DFT results

DFT-HSE06 predicts that Sc2SiO5 in Cmc21 (remark: without LO-TO splitting) has an ω_max(Γ) of 1032 cm-1.
r²SCAN+D3(BJ) predicts that trigonal Nb₃S₅Te₃Zr in P3m1, no. 156 has a density of electronic states g(E) within roughly 0.4 eV on either side of the Fermi level of 0.566 states/eV per atom.
DFT-r2SCAN gives HfZrGe2As2 in P4mm a lowest optical phonon frequency at Γ (imaginary shown as negative) of 83.00 cm-1.
DFT-PBEsol gives hexagonal AlGeZr in P6̄2m, no. 189 an enthalpy of formation of -0.5 eV per atom.
DFT-r2SCAN predicts that tetragonal CuGa₄InTe₈ in P4̄2m, no. 111 has a calculated E_g^dir of 0.617 eV.
optB88-vdW+SOC predicts that FeNi3S4 in P-43m has a net spin moment of 0.1 Bohr magnetons per atom.
DFT-r2SCAN gives rhombohedral BiKO₆Sc₂ in R3, no. 146 (pressure: 8 GPa) a calculated E_g^dir of 1.921 eV.
rVV10 gives monoclinic H₂SiTe in Cm, no. 8 (remark: doubtful) a c lattice constant of 7.479 Å.
DFT-PBEsol predicts that rhombohedral Bi₂Ga₃In₂P₃ in R3m, no. 160 has a lowest optical phonon frequency at Γ (imaginary shown as negative) of 17.94 cm-1.
Measurements on LiNb3O8 (P21/c) find a band gap of 3.71 eV (powder, diffuse reflectance). DFT-HSE06 predicts that monoclinic LiNb₃O₈ in C2/c, no. 15 has a calculated bandgap of 4.4 eV.
TASK predicts that rhombohedral As₃ScTe₆ in R3m, no. 160 has an average electron effective mass of 0.16 mₑ.
PET-OMat-S (machine-learned potential) predicts that orthorhombic Al₂RuY in Cmcm, no. 63 has an average volume per atom of 19 A^3/atom.